Calculated properties

When α-SnS [Pnma] (geometry: r2SCAN-rVV10) is calculated with DFT-PBEsol (remark: on the structure from r²SCAN+rVV10, of the electrons alone, at long wavelengths), the refractive index is 3.83 and the n_max − n_min is 0.262. Experiment gives SnS (Pnma) a refractive index of 3.6 (single crystal, doped, infrared reflectivity).
We ran DFT-PBEsol on titanium sulfide (TiS3) [P21/m] and found that its mean atomic volume is 18.1 Å³ per atom. In the lab, TiS3 (P21/m) shows a volume of 18.12 Å³/atom (293 K, diffraction).
When chalcopyrite AgAlSe2 [I-42d] is calculated with r2SCANh, the mean atomic volume is 24.6 Å³ per atom. As measured, AgAlSe2 (I-42d) has a volume of 23.83 Å³/atom (diffraction).
When antifluorite Li2Te [Fm-3m] is calculated with r2SCAN0, the E_form is -1.28 eV/atom. In experiments on it, the formation enthalpy is -355.64 kJ/mol (298.15 K).
When CaZn2 intermetallic [Imma] is calculated with rev-vdW-DF2, the unit cell dimension a is 4.540 Å, the lattice parameter b is 7.285 Å and the lattice parameter c is 7.505 Å. When CaZn2 (Imma) is measured, a = 4.591, b = 7.337, c = 7.667 Å (on the paper's own axes).
When pseudowollastonite-type SrSiO3 is calculated with DFT-r2SCAN, the computed band gap E_g is 5.32 eV.
We ran DFT-PBE on Ba2InSbSe5 [Cmc21] and found that its computed band gap E_g is 0.79 eV. In experiments on it, the band gap is 1.92 eV (powder).
When GdNi intermetallic [Cmcm] is calculated with DFT-r2SCAN, the E_form is -0.31 eV/atom. In the lab, it shows a formation enthalpy of -60 kJ/mol, or -0.31 eV per atom (by direct synthesis calorimetry).